Simulation summary

According to HSE06, Ni3Sb (P6_3/mmc, no. 194) has an average volume per atom of 12 Å3/atom. In the lab, Ni3Sb (Pmmn) shows a volume of 13.02 Å³/atom (diffraction).